First-principles data

formula & space group & functional & result & expt. \\
\hline
AlLaO3 & Cmcm & r²SCAN & mean Bader charge (La) 2.21 e; mean Bader charge (Al) 2.55 e; mean Bader charge (O) -1.59 e & - \\
Cu2MgSe2 & R-3m & r²SCAN & bulk over shear modulus 2.42; longitudinal sound speed 4.53 km/s; transverse sound speed 2.34 km/s; mean sound speed 2.62 km/s; Debye temperature 298 K; minimum lattice thermal conductivity 0.75 W/(m K) & - \\
Ra2LiAtO6 & Fm-3m & r²SCAN & field gradient Vzz (Li) 0.00 ×10²¹ V/m²; field gradient Vzz (Ra) 0.00 ×10²¹ V/m²; field gradient Vzz (At) 0.00 ×10²¹ V/m²; field gradient Vzz (O) 14.3 ×10²¹ V/m²; field gradient's asymmetry (O) 0.00; quadrupole coupling size (O) 8.85 MHz & - \\
CuClF4 & P2/c & HSE & theoretical least direct gap 1.46 eV & - \\
Rh8SnSb2 & Immm & r²SCAN & elastic constant (C11) 266 GPa; elastic constant (C12) 175 GPa; elastic constant (C13) 146 GPa; elastic constant (C22) 248 GPa; elastic constant (C23) 173 GPa; elastic constant (C33) 272 GPa & - \\
AuLi5O4 & C2/m & r²SCAN & energy above hull 0.0 meV/atom; cohesive energy 3.93 eV/atom; density 4.85 g/cm³; formation energy with spin-orbit coupling -1.674 eV/atom & - \\
YAsS4 & P-1 & r2SCAN+rVV10 & mean electron effective mass 0.87 electron masses & - \\
C6H9N15O4 & P-1 & r2SCAN+rVV10 & electrons per atom (filled shells, C 2p) 1.9; band centre from the valence band top (filled shells, C 2p) -6.26 eV; electrons per atom (filled shells, H 1s) 0.4; band centre from the valence band top (filled shells, H 1s) -8.50 eV; electrons per atom (filled shells, O 2p) 4.4; band centre from the valence band top (filled shells, O 2p) -4.49 eV & - \\
Cu8TeS4 & Cm & r²SCAN & states at the Fermi level 0.41 per eV per atom & - \\
SrPtH2Cl8 & P-1 & r2SCAN+rVV10 shifted to the HSE06 gap & refractive index at long wavelengths 1.89; electronic permittivity 3.56; refractive index at 589 nm 1.95; birefringence at long wavelengths 0.095; birefringence at 589 nm 0.096; Abbe number 16 & - \\
PuAg2Tl2Se4 & C2/m & r2SCAN+rVV10 & nearest neighbours (Ag–Se) 2.61 Å; nearest neighbours (Pu–Se) 2.85 Å; nearest neighbours (Tl–Se) 3.29 Å & - \\
CoNiSi4 & P4/mmm & r²SCAN & shear modulus 87.7 GPa; Young's modulus 228 GPa; Poisson ratio 0.30; density 5.03 g/cm³; hydrostatic bulk modulus 189 GPa; universal anisotropy index 0.75 & - \\
PtMgNd & P-62m & r²SCAN & volume 22.6 Å³ per atom & volume 22.20 Å³/atom (diffraction) \\
Pt2CuTe4 & Cmmm & r2SCAN+rVV10 & formation energy -0.31 eV per atom & - \\
Ba2Pt3Zn6 & P-62m & r²SCAN & interband ε2 (0.5 eV) 63; interband ε2 (0.75 eV) 42; interband ε2 (1 eV) 27; interband ε2 (1.25 eV) 28; interband ε2 (1.5 eV) 28; interband ε2 (2 eV) 15 & - \\
AcHBrCl & R3m & r2SCAN+rVV10 & distance to the next valence band 0.53 eV & - \\
WBiO4 & Cmcm & r2SCAN+U & mean Bader charge (Bi) 1.99 e; mean Bader charge (W) 2.90 e; mean Bader charge (O) -1.22 e & - \\
C2H12N6O6S2Zn & Fdd2 & r2SCAN+rVV10 & field gradient Vzz (S) -20.4 ×10²¹ V/m²; field gradient's asymmetry (S) 0.13; quadrupole coupling size (S) 34.3 MHz; highest NQR line (S) 17.2 MHz & - \\
Rb3CmAt6 & C2 & r2SCAN+rVV10 & net moment 7 μB per formula unit; magnetisation 0.15 T & - \\
PuPa2S6 & C2/m & r2SCAN+rVV10 & electrons per atom (filled shells, Pa 6d) 2.5; electrons per atom (filled shells, Pa 5f) 1.7; band centre from the Fermi level (filled shells, Pa 5f) -2.06 eV; electrons per atom (filled shells, Pu 6d) 1.9; electrons per atom (filled shells, Pu 5f) 5.3; band centre from the Fermi level (filled shells, Pu 5f) -1.09 eV & - \\
ZnC & P-3m1 & r2SCAN+rVV10 & states at the Fermi level per eV per atom of its element (Zn 3d) 0.005; states at the Fermi level per eV per atom of its element (C 2p) 0.054 & - \\
KPaSe2S & P4/mmm & r2SCAN+rVV10 & mean Bader charge (K) 0.87 e; mean Bader charge (Pa) 2.23 e; mean Bader charge (Se) -1.02 e; mean Bader charge (S) -1.06 e & - \\
In3FeSc3Ge2 & P-62m & r²SCAN & volume 19.6 Å³ per atom & - \\
GaCa2Ge3 & Cm & r²SCAN & mean Bader charge (Ca) 1.35 e; mean Bader charge (Ga) -0.29 e; mean Bader charge (Ge) -0.80 e & - \\